## zinc-blende gallium arsenide (F-43m), [001] axis strained by -3%, remaining dimensions unchanged
DFT-PBE results
remark: without LO-TO splitting
highest phonon wavenumber at q = 0 (without LO–TO splitting): 267 cm^-1
measured: unstrained GaAs (F-43m): highest zone-centre phonon 269 cm⁻¹ (far-infrared ellipsometry)